DFT results

RbSb (space group P2_12_12_1), at the r2SCAN+rVV10 geometry by G₀W₀@r2SCAN => theoretical lowest direct bandgap 1.44 eV; vs measured: band gap 0.88 eV
B3 AlP by revPBE+D3 => cell parameter a 5.423 Å; vs measured: a = 5.46 Å (300 K)
orthorhombic CsPbBr3 (space group Pnma) by rVV10 (remark: it relaxed far from the starting structure) => aggregate shear modulus 6.42 GPa, Young's modulus of a randomly oriented polycrystal 17.2 GPa, isotropic transverse contraction ratio 0.337, elastic constant C11 32.7 GPa, elastic constant C12 14.2 GPa, elastic constant C13 17.3 GPa; vs measured: Young's modulus 15.8 GPa
alpha-Li2O by optB88-vdW => aggregate shear modulus 72.3 GPa, Young's modulus of a randomly oriented polycrystal 168 GPa, isotropic transverse contraction ratio 0.162, elastic constant C11 208 GPa, elastic constant C12 20.1 GPa, elastic constant C13 20.1 GPa; vs measured: Young's modulus 140 GPa (ceramic), C11 202 GPa (300 K, inelastic neutron scattering), C12 25 GPa
alpha-NiS (space group P6_3/mmc) by rev-vdW-DF2 => enthalpy of formation -0.36 eV per atom; vs measured: formation enthalpy -92.8 kJ/mol (NiAs type, 298 K)
orthorhombic PdGe by r2SCAN+rVV10 => enthalpy of formation -0.43 eV per atom
LiZnP (space group F-43m), on the r2SCAN structure by HSE06 with spin-orbit coupling => theoretical lowest direct bandgap 2.57 eV
Bi4GeTe7 (space group P-3m1), at the r2SCAN+rVV10 geometry by HSE06 with spin-orbit coupling => theoretical Eg 0.00 eV; vs measured: band gap 0.21 eV (electrical resistivity)
rock-salt MgO by r2SCAN+D3 (remark: of the electrons alone, at long wavelengths) => refr. index 1.73, birefringence 0.000; vs measured: refractive index 1.736 (fcc, at 589 nm)
antifluorite Na2Te, at the r2SCAN+rVV10 geometry by mBJ => theoretical lowest direct bandgap 3.73 eV
BiVO2(SeO3)2 (space group P2_1/c) by vdW-DF3-opt2 => theoretical Eg 2.17 eV
rock-salt ZrN by optB86b-vdW => elastic constant C33 565 GPa, elastic constant C44 118 GPa, elastic constant C66 118 GPa; vs measured: C44 138 GPa (rock salt)
Ni3P (space group I-4) by vdW-DF2 => cell parameter a 9.225 Å, unit cell dimension c 4.501 Å; vs measured: a = 8.956 Å (Ni3P type, XRD)
2H-MoSe2 by r2SCAN+D3 => cell parameter a 3.301 Å, unit cell dimension c 13.013 Å; vs measured: a = 3.286 Å (synchrotron powder XRD)
LaNiC2 (space group Amm2) by HSE06+D3 => Debye temperature TD 517 K; vs measured: Debye temperature 445 K (orthorhombic Amm2, calorimetric, low-temperature specific heat)
LuFe2O4 (space group R-3m) by PBE+D3 (remark: D3 may have made this false) => spin moment of iron 3.34 Bohr magnetons
orthorhombic Ag2CrO4 by r2SCAN+rVV10 => crystal cohesive energy 4.26 eV per atom
CsAg5Te3 (space group P4_2/mnm) by GGA-PBE => volume per atom 28.6 Å³ per atom; vs measured: volume 27.51 Å³/atom (diffraction)
shandite Co3Sn2S2 by PBE0 => volume per atom 16.3 Å³ per atom; vs measured: volume 15.54 Å³/atom (diffraction)
B1 LiH by HSE => enthalpy of formation -0.45 eV per atom; vs measured: formation enthalpy -90.64 kJ/mol (298 K, calorimetric)
cubic BAs by revPBE => aggregate shear modulus 123 GPa, Young's modulus of a randomly oriented polycrystal 279 GPa, isotropic transverse contraction ratio 0.132, elastic constant C11 260 GPa, elastic constant C12 59.6 GPa, elastic constant C13 59.6 GPa; vs measured: shear modulus 128 GPa (cubic), Young's modulus 388 GPa (cubic, single crystal), Poisson's ratio 0.22 (cubic), C11 285 GPa (cubic, single crystal, 298 K), C12 79.5 GPa (zinc blende, single crystal, from C11 and literature bulk modulus)
cubic perovskite SrTiO3 by GGA-PBE => high-frequency dielectric constant 6.29; vs measured: electronic permittivity 5.2 (perovskite)
zircon-type YbPO4 by r2SCAN+rVV10 => spin moment of ytterbium 0.97 Bohr magnetons
Y3Fe5O12 garnet by revPBE+D3 => aggregate shear modulus 66.0 GPa, Young's modulus of a randomly oriented polycrystal 172 GPa, isotropic transverse contraction ratio 0.306, elastic constant C11 237 GPa, elastic constant C12 104 GPa, elastic constant C13 104 GPa; vs measured: shear modulus 78.33 GPa (garnet, 293 K, Hill average of single-crystal elastic constants, ultrasonic pulse), Young's modulus 201.7 GPa (garnet, 296 K, Hill average of single-crystal stiffnesses), Poisson's ratio 0.295 (garnet, 298 K, Hill average of single-crystal stiffnesses), C11 268 GPa (garnet, 298 K), C12 110.6 GPa (298 K, ultrasonic velocities)
SrAuSi3 (space group I4mm) by r²SCAN => crystal cohesive energy 4.22 eV per atom
α-CsCl (space group Pm-3m), at the r2SCAN+rVV10 geometry by G₀W₀@r2SCAN, plus r2SCAN's shift by spin-orbit coupling => theoretical Eg 8.34 eV; vs measured: band gap 8.3 eV
γ'-MoC (space group P63/mmc) by rev-vdW-DF2 => volume per atom 10.4 Å³ per atom
TiOCl (space group Pmmn) by BEEF-vdW => spin moment of titanium 0.67 Bohr magnetons
BaNd2ZnO5 (space group I4/mcm) by r²SCAN (remark: of the electrons alone, at long wavelengths) => refr. index 2.10, birefringence 0.0241
marcasite-type OsP2 by r2SCAN0 => enthalpy of formation -0.76 eV per atom; vs measured: formation enthalpy -31.5 kcal/mol (298 K)
Rb2AgVS4 (space group Fddd) by revTPSS => theoretical lowest direct bandgap 1.59 eV
dimorphite (As4S3) (space group Pnma) by r2SCAN0 => elastic constant C33 7.6 GPa, elastic constant C44 4.1 GPa, elastic constant C66 3.5 GPa